Calculated properties

[SevenNet-0 (machine-learned potential)] Pt₆NiSi in P4/mmm: atomic volume = 14.7 Å3/atom
[HSE06@PBE] BiNaS₂ in I4₁/amd, (001) biaxial strain, ε = +3%: calculated smallest direct gap = 1.402 eV; vs expt.: BiNaS2 (alloy, Fm-3m): band gap 1.4 eV (nanostructure, optical absorption)
[DFT (PBEsol)] cubic V₂HfO₇ in Pa3̄, (111) biaxial strain, ε = +0.8%: lattice parameter a = 8.891 Å, mass density = 3.709 g/cm³, average nearest-neighbor distance ⟨d_NN⟩ = 1.735 Å, minimum first-shell distance around V = 1.691 Å, longest V bond length in the first coordination shell = 1.761 Å, lattice strain Δd/d_0 of the (111) planes = -0.838 %; vs expt.: unstrained V2HfO7 (Pa-3): a = 8.753 Å (diffraction)
[DFT (r2SCAN)] WZrN₂ in P6̄, (0001) biaxial strain, ε = -3%: lattice strain Δd/d_0 of the (0001) planes = 1.773 %